First-principles data

ZrS3 (space group P21/m), on the lattice of TiS3
functional: PET-OMat-S+D3(BJ) (machine-learned potential)
VRH shear modulus G: 41.81 GPa
E_Hill: 108.5 GPa
Poisson's ratio (Hill): 0.298

monoclinic Ge2 S3 Se3 Sn2 (space group C2/m, #12)
functional: rev-vdW-DF2
DOS within ~0.2 eV of E_F: 0.383 states/eV per atom

cubic Ga1 Pt7 (space group Fm-3m, #225)
functional: PBEsol
formation energy per atom: -0.22 eV atom⁻¹

trigonal Al1 Ga1 In1 P3 (space group P3m1, #156)
functional: WC
calculated direct band gap: 1.031 eV

SrPbSn2O6 (space group I-42m), -0.5% uniaxial strain along [110]
functional: PBE
lattice parameter along the a axis: 5.744 Å
c-axis lattice parameter: 8.392 Å
D_calc: 7.535 g/cc
mean nearest-neighbour distance: 2.191 Å
minimum first-shell coordination distance d_min of Sn: 2.075 Å
distance from Sn to its farthest first-shell neighbor: 2.099 Å

2H-TaS2 (space group P63/mmc), at 3 GPa
functional: PBE+rVV10L
average volume per atom: 18.6 Å^3/atom
lab value: TaS2 (P63/mmc) at ambient pressure: volume 19.18 Å³/atom (diffraction)

rhombohedral ordered Mg0.5Zn0.5O (space group R-3m, #166)
functional: PBE
energy difference ΔE with respect to the Pmmn phase: 2.24 meV per atom

trigonal Mg1 Pb4 Sn1 Te6 (space group P-3m1, #164)
functional: MACE-MPA-0 (machine-learned potential)
compression modulus: 39 GPa

In4TeSeS2 (space group P3m1)
functional: PBE+D3(BJ)
VRH shear modulus G: 13.92 GPa
E_Hill: 35.67 GPa
C11: 61.86 GPa
C12: 20.54 GPa
C13: 13.14 GPa

hexagonal ordered NiP0.5As0.5 (space group P-6m2, #187), (0001) biaxial strain, ε = +3%
functional: PET-OMAD-S (machine-learned potential)
frequency of the lowest Γ-point optical mode (negative values denote imaginary frequencies): 102.7 cm^-1

rhombohedral Cr1 Fe1 O3 (space group R3c, #161), (0001) biaxial strain, ε = +1%
functional: PBE
magnetic moment: 0.00 μB per atom

orthorhombic Au1 Co1 Hf1 La1 (space group Amm2, #38)
functional: AM05
DOS within ~0.2 eV of E_F: 0.808 states/eV per atom
average Fermi velocity: 3.403 10⁵ m/s

tetragonal Hg1 Mn1 O4 Sb1 (space group P4_322, #95)
functional: PBE+U
average volume per atom: 14.5 Å^3/atom

GaAl3B2As6 (space group Cm), -1% biaxial strain in the (001) plane
functional: revPBE
calculated E_g: 0.45 eV

rhombohedral ordered Sc0.75Ga0.25N (space group R-3m, #166)
functional: LAK
remark: doubtful: it includes the strain energy of another functional's geometry
formation energy per atom: -1.59 eV atom⁻¹

trigonal ordered Ga0.75Al0.25P (space group P3m1, #156), +1% uniaxial strain parallel to [0001]
functional: PBEsol
ε(0): 12.0

ordered In0.5Ga0.5Se, two-dimensional (2D) nanosheet, in-plane strain: +1.2%, biaxial
functional: PBEsol
remark: without LO-TO splitting
highest Γ-point phonon frequency: 262 cm^-1

Ga4As3Sb (space group Cm)
functional: SevenNet-l3i5+D3(BJ) (machine-learned potential)
average volume per atom: 24.2 Å^3/atom

tetragonal Al1 F4 Tl1 (space group P4/mmm, #123), uniaxial ε_[001] = +3%, ε_⊥ = 0
functional: PBEsol
frequency of the lowest Γ-point optical mode (negative values denote imaginary frequencies): -27.45 cm^-1
mean clamped-ion dielectric constant: 2.793

rhombohedral C1 S1 Ta2 (space group R-3m, #166), (10-10) biaxial strain, ε = -1.2%
functional: PBEsol
lattice strain perpendicular to the (10-10) planes: 0.949 %

orthorhombic Al1 As2 Ga2 P1 (space group Imm2, #44)
functional: PBEsol
average volume per atom: 21.9 Å^3/atom

NaCl-type ScBi
functional: PET-MAD-S 1.6 (machine-learned potential)
remark: without LO-TO splitting
highest Γ-point phonon frequency: 180 cm^-1

tetragonal O6 Sn1 Sr2 Ti1 (space group P4/mmm, #123), P4/mmm ordered phase, 33% dissimilar pairs
functional: r²SCAN0
calculated E_g: 4.53 eV

tetragonal Cu2 Te2 Tl1 (space group I4/mmm, #139), at 3 GPa
functional: PBE
DOS within ~0.2 eV of E_F: 0.343 states/eV per atom

SnSiO4 (space group C2)
functional: PBEsol
average volume per atom: 18.1 Å^3/atom

RbNi2O3 (space group P-1)
functional: PBE+U
lattice parameter along the a axis: 5.928 Å
lattice parameter b: 6.008 Å
c-axis lattice parameter: 7.264 Å

Ni3Sn2Bi2 (space group C2/m)
functional: r2SCAN
remark: doubtful: the k-mesh, or the interpolation on it, may be too coarse
DOS within ~0.2 eV of E_F: 0.425 states/eV per atom

cubic ordered Ta0.5Nb0.5V2 (space group F-43m, #216), lattice parameters set to TaNbCr4 values
functional: LDA (VWN)
DOS within ~0.2 eV of E_F: 1.313 states/eV per atom

LaCrSn4 (space group Pmma)
functional: PBE
highest spin magnetic moment among all atomic sites: 2.670 μ_B

orthorhombic Au1 Li3 Ni2 O4 (space group Fddd, #70)
functional: PBE+U
magnetic moment: 0.00 μB per atom

2H-SiC
functional: EDIP (force field)
average volume per atom: 10.4 Å^3/atom
lab value: volume 10.34 Å³/atom (diffraction)

orthorhombic Mo2 Si6 W1 (space group C222, #21), -4.5% uniaxial strain parallel to [010]
functional: PBEsol
average volume per atom: 12.9 Å^3/atom